Computed values

1. beryllium cadmium mercury selenide BeCdHgSe3 (P3m1, No. 156): HSE calculated band gap 1.3 eV
2. 3R-MoSSe (R3m): rev-vdW-DF2 calculated band gap 0.8 eV [experiment: MoSSe (Janus 1H monolayer, P3m1): optical gap 1.75 eV (monolayer, 77 K, photoluminescence)]
3. lanthanum palladium silicide La2PdSi3 (Pmm2, No. 25), (001)-plane biaxial strain: +3%: TASK calculated band gap 0.0 eV
4. CH2N4 (P1, No. 1): HSE06+D3(BJ) calculated band gap 6.8 eV
5. CaZnBr2 (R-3m): HISS calculated band gap 3.0 eV
6. niobium vanadium oxide NbVO5 (P4/nmm, No. 129), under an applied pressure of 9 GPa: HSE calculated band gap 3.2 eV
7. barium ruthenium indium oxide Ba2RuInO6 (Fm-3m, No. 225): HSE (remark: not the ground state) calculated band gap 2.4 eV
8. BeZn3Te4 (R3m), +6.75% shear strain between [1-100] and [0001]: r²SCAN calculated band gap 1.9 eV
9. MgTlF3 fluoroperovskite, under an applied pressure of 4 GPa: M06-SX calculated band gap 5.3 eV
10. CuIr3 (Cmmm), +2.4% uniaxial strain along [100]: r²SCAN calculated band gap 0.0 eV
11. Li2ZnSiS4 (I-4, No. 82): HSE calculated band gap 4.5 eV [experiment: Li2ZnSiS4 (orthorhombic): band gap 3.9 eV]
12. VSeBr (P2_1/m, No. 11): revTPSS calculated band gap 0.5 eV
13. GeSiO4 (Cmmm, No. 65): CAM-B3LYP calculated band gap 8.6 eV
14. β-hafnium molybdate (C2/c, No. 15): AM05 calculated band gap 3.0 eV
15. Hf2AlN (Immm): HSE calculated band gap 0.0 eV
16. BeZn5Te6 (P3m1): GGA-PBEsol calculated band gap 1.4 eV